Within revPBE, WMoN2 (P3m1) is found to have a mean atomic volume of 12 Å³/atom.

Within LAK, Hf$_2$ZrSiO$_8$ (No. 119) is found to have a mean atomic volume of 12 Å³/atom.

Within LDA, Sb2Se2Te (R-3m) is found to have a mean atomic volume of 27 Å³/atom. When Sb2Se2Te (R3m) is measured, the volume is 28.79 Å³/atom (diffraction).

Within PET-OMAD-S (machine-learned potential), In$_2$Ga$_3$P$_5$ (No. 160) (at 4 GPa) is found to have a mean atomic volume of 21 Å³/atom.

Within PBE, Hf3TiW8 (R3m) (-0.8% uniaxial strain along [0001]) is found to have a mean atomic volume of 18 Å³/atom.

chalcopyrite magnesium silicon arsenide was studied in PET-MAD-S 1.6 (machine-learned potential), where its mean atomic volume equals 23 Å³/atom.

Within r2SCAN, ZrMo$_3$C$_2$N$_2$ (No. 164) (+3% biaxial strain in the (11-20) plane) is found to have a mean atomic volume of 11 Å³/atom.

Ba$_2$TiSnO$_6$ (No. 25) was studied in MACE-MPA-0 (machine-learned potential), where its mean atomic volume equals 14 Å³/atom.

RuNi$_3$Si$_4$ (No. 6) (-0.5% biaxial strain in the (001) plane) was studied in PBE, where its mean atomic volume equals 13 Å³/atom.

Within rev-vdW-DF2, rocksalt germanium monosulfide (No. 225) is found to have a mean atomic volume of 20 Å³/atom. In the lab, GeS (Pnma) shows a volume of 20.54 Å³/atom (diffraction).

Within PBEsol, YSc$_2$InN$_4$ (No. 10) (-0.5% uniaxial strain along [001]) is found to have a mean atomic volume of 12 Å³/atom.

Within PBE, Zr$_6$TiGeO$_{16}$ (No. 5) is found to have a mean atomic volume of 11 Å³/atom.

Within SevenNet-l3i5 (machine-learned potential), tetragonal scheelite bismuth vanadate (-0.75% uniaxial strain along [110]) is found to have a mean atomic volume of 13 Å³/atom. When unstrained BiVO4 (Pbcn) is measured, the volume is 13.46 Å³/atom (diffraction).

Pb2ZrTiO6 (I4/m) was studied in LDA, where its mean atomic volume equals 13 Å³/atom.

Within GFN1-xTB (tight binding), SnSi$_4$ (No. 8) is found to have a mean atomic volume of 24 Å³/atom.

Within SevenNet-0 (machine-learned potential), Cr$_2$WTa$_3$C$_6$ (No. 143) is found to have a mean atomic volume of 11 Å³/atom.

Within PET-OMat-S (machine-learned potential), NiCuIn$_3$ (No. 156) (-1% uniaxial strain along [1-100]) is found to have a mean atomic volume of 19 Å³/atom.

Within CHGNet 0.3.0 (machine-learned potential), LiBiS2 (P4/mmm) (+2.25% biaxial strain in the (001) plane) is found to have a mean atomic volume of 23 Å³/atom.

AgNa$_3$O$_2$ (No. 166) was studied in MACE-MPA-0 (machine-learned potential), where its mean atomic volume equals 21 Å³/atom. As measured, AgNa3O2 (Ibam) has a volume of 14.68 Å³/atom (diffraction).

Sr$_2$TiNbO$_6$ (No. 123) (+1.6% biaxial strain in the (110) plane) was studied in PET-OMat-S (machine-learned potential), where its mean atomic volume equals 13 Å³/atom.

Within PBEsol, Zn$_3$InAlO$_6$ (No. 160) (-0.5% biaxial strain in the (0001) plane) is found to have a mean atomic volume of 11 Å³/atom.

Within PET-MAD-S 1.6 (machine-learned potential), Cd$_6$As$_3$P (No. 166) is found to have a mean atomic volume of 25 Å³/atom.

Within MACE-MPA-0 (machine-learned potential), TiVO$_4$ (No. 8) (+3% uniaxial strain along [010]) is found to have a mean atomic volume of 12 Å³/atom.

Within PBE, Pt$_3$NiSi$_4$ (No. 6) (-2% biaxial strain in the (001) plane) is found to have a mean atomic volume of 14 Å³/atom.

Within rigid-ion Morse (force field), rutile SnO2 (P42/mnm) (+0.8% uniaxial strain along [001]) is found to have a mean atomic volume of 12 Å³/atom. In the lab, unstrained SnO2 (P42/mnm) shows a volume of 11.92 Å³/atom (diffraction).

Y$_2$Zn$_2$MnO$_7$ (No. 113) was studied in PBE+U, where its mean atomic volume equals 13 Å³/atom.

SnGeO4 (Pmn21) (-2.4% biaxial strain in the (001) plane) was studied in rigid-ion Morse (force field), where its mean atomic volume equals 10 Å³/atom.

Within PBE, YLuSi$_2$O$_7$ (No. 5) (+0.75% uniaxial strain along [010]) is found to have a mean atomic volume of 13 Å³/atom.

scandium tantalate (No. 7) (+2% biaxial strain in the (010) plane) was studied in r2SCAN, where its mean atomic volume equals 11 Å³/atom.

ScBiFe$_2$O$_6$ (No. 146) (-4.5% biaxial strain in the (0001) plane) was studied in MACE-MPA-0 (machine-learned potential), where its mean atomic volume equals 12 Å³/atom.

Within PBEsol, potassium nitrite (No. 44) is found to have a mean atomic volume of 18 Å³/atom. Experiment gives KNO2 (Cm) a volume of 18.41 Å³/atom (diffraction).

Within PBEsol, lithium aluminum telluride (No. 122) is found to have a mean atomic volume of 30 Å³/atom.